{"formula": "tetragonal KBaInP2", "sg": "No. 115", "xc": "DFT (LDA)", "mean atomic volume [A^3/atom]": 35.7}
{"formula": "monoclinic HfTaVC3", "sg": "No. 15", "xc": "optB88-vdW", "mean atomic volume [A^3/atom]": 11.0}
{"formula": "Li3Co2VO6", "sg": "C2/m", "xc": "DFT-PBEsol", "mean atomic volume [A^3/atom]": 8.2}
{"formula": "orthorhombic SrMgF4", "sg": "No. 36", "case": "-2% isotropic strain within the (001) plane", "xc": "DFT-PBE", "mean atomic volume [A^3/atom]": 13.6, "experiment": "unstrained SrMgF4 (P21): volume 13.31 Å³/atom (298 K, diffraction)"}
{"formula": "Sn", "sg": "Ia-3", "xc": "DFT-PBEsol", "mean atomic volume [A^3/atom]": 31.2, "experiment": "Sn (I41/amd): volume 27.05 Å³/atom (diffraction)"}
{"formula": "tetragonal Ge3Si", "sg": "No. 115", "xc": "GFN1-xTB (tight binding)", "mean atomic volume [A^3/atom]": 23.7}
{"formula": "rhombohedral Ti8C5", "sg": "No. 166", "case": "-1.2% isotropic strain within the (0001) plane", "xc": "GFN1-xTB (tight binding)", "mean atomic volume [A^3/atom]": 11.7}
{"formula": "monoclinic HfS3", "sg": "No. 11", "case": "-2% strain applied along the [001] axis", "xc": "CHGNet 0.3.0+D3(BJ) (machine-learned potential)", "mean atomic volume [A^3/atom]": 19.4}
{"formula": "paraelectric LiTaO3", "case": "+4.5% isotropic strain within the (0001) plane", "xc": "DFT-PBEsol", "mean atomic volume [A^3/atom]": 11.3, "experiment": "unstrained LiTaO3 (R3c): volume 10.57 Å³/atom (293 K, diffraction)"}
{"formula": "AgLiTa2O6", "sg": "Cmmm", "xc": "rSCAN", "mean atomic volume [A^3/atom]": 11.8}
{"formula": "hexagonal Y2GaP3", "sg": "No. 187", "xc": "PET-OMat-S (machine-learned potential)", "mean atomic volume [A^3/atom]": 21.4}
{"formula": "rhombohedral HfZr2Nb2N5", "sg": "No. 160", "xc": "DFT-PBEsol", "mean atomic volume [A^3/atom]": 11.2}
{"formula": "orthorhombic FeNiB", "sg": "No. 46", "xc": "DFT-PBE", "mean atomic volume [A^3/atom]": 9.0}
{"formula": "PtCu5", "sg": "C2/m", "case": "+1% uniaxial strain along [001]", "xc": "WC", "mean atomic volume [A^3/atom]": 12.1}
{"formula": "L11 PtCu", "sg": "R-3m", "xc": "DFT (LDA)", "mean atomic volume [A^3/atom]": 13.0}
{"formula": "tetragonal VO2", "sg": "No. 141", "xc": "DFT-PBE", "mean atomic volume [A^3/atom]": 11.0, "experiment": "VO2 (P21/c): volume 9.79 Å³/atom (diffraction)"}
{"formula": "rhombohedral TiIn3O6", "sg": "No. 146", "xc": "vdW-DF-cx", "mean atomic volume [A^3/atom]": 12.6}
{"formula": "WMoS4", "sg": "P-6m2", "xc": "PBE+D3(BJ)", "mean atomic volume [A^3/atom]": 17.3}
{"formula": "hexagonal LaIr3GeSi", "sg": "No. 191", "xc": "DFT-PBEsol", "mean atomic volume [A^3/atom]": 17.0}
{"formula": "monoclinic Ge2BiSb3Te8", "sg": "No. 6", "xc": "DFT-PBEsol", "mean atomic volume [A^3/atom]": 29.5}
{"formula": "monoclinic PbGe3", "sg": "No. 8", "xc": "MACE-MPA-0 (machine-learned potential)", "mean atomic volume [A^3/atom]": 27.5}
{"formula": "orthorhombic Al4P2AsSb", "sg": "No. 25", "case": "+2% strain applied along the [010] axis", "xc": "DFT-r2SCAN", "mean atomic volume [A^3/atom]": 23.3}
{"formula": "BAl3Sb4", "sg": "Pmm2", "case": "at 1.5 GPa", "xc": "CHGNet 0.3.0 (machine-learned potential)", "mean atomic volume [A^3/atom]": 24.7}
{"formula": "monoclinic Pb2ZrGeN4", "sg": "No. 8", "case": "-3% isotropic strain within the (100) plane", "xc": "DFT-PBEsol", "mean atomic volume [A^3/atom]": 15.7}